Simulation summary

crystal & symmetry & case & theory & result & measured \\
\hline
rock-salt LaSe & No. 225 & - & PBEsol & cell volume per atom 27.3 Å^3/atom & volume = 27.60 Å³/atom (diffraction) \\
BaSrHfZrO6 & No. 216 & - & HSE06 & theoretical energy gap 5.00 eV & - \\
ZrAuGa2 & No. 123 & - & r2SCAN & shear modulus μ 53 GPa; Young modulus 140 GPa & - \\
Sc3Al5O12 & No. 230 & - & r2SCAN & ΔE_f -3.49 eV per atom & - \\
Co(ClO4)2 & No. 148 & - & r²SCAN+rVV10 & cell volume per atom 12.5 Å^3/atom & - \\
K2Ca4USi4O16 & No. 2 & - & HSE06 & theoretical smallest direct gap 4.01 eV; theoretical band-gap energy (incl. SOC) 3.90 eV & - \\
Zr2Zn3Ga3 & No. 47 & (001) face & the study of adsorption in the RPA (on RPBE's orbitals and structures) & RPA site-preference energy of CO (top minus best other site) -0.07 eV & - \\
Mg2TaN3 & No. 36 & - & r²SCANh & theoretical smallest direct gap 4.30 eV; theoretical band-gap energy (incl. SOC) 4.11 eV; density 5.73 g/cm^3; ΔE vs. competing phases 59 meV per atom & - \\
HgSnF6 & No. 148 & - & HSE06 & theoretical energy gap 4.52 eV & - \\
Zr2NbC2 & C2/m & - & r2SCAN & cell volume per atom 14.8 Å^3/atom & - \\
V2In & I4/mmm & - & r2SCAN & cell volume per atom 16.4 Å^3/atom & - \\
CaCN2 & R-3m & - & r2SCAN & density 2.30 g/cm^3; ΔE vs. competing phases -453 meV per atom; E_coh 5.84 eV per atom & density = 2.29 g/cm³ (hexagonal, 298 K) \\
NbTe5 & No. 63 & (021) face & r²SCAN+D4 & surface energy 0.24 J/m2 & - \\
NbMoC & Fdd2 & - & r2SCAN & density 8.46 g/cm^3; ΔE vs. competing phases 85 meV per atom; E_coh 6.92 eV per atom; DOS at the Fermi level 0.46 per eV per atom & - \\
Ti3Ge & No. 82 & (110) face & r²SCAN+rVV10 & WF 3.81 eV & - \\
SrCoP2O7 & P21/c & - & r²SCAN+U & shear modulus μ 40 GPa; Young modulus 102 GPa & - \\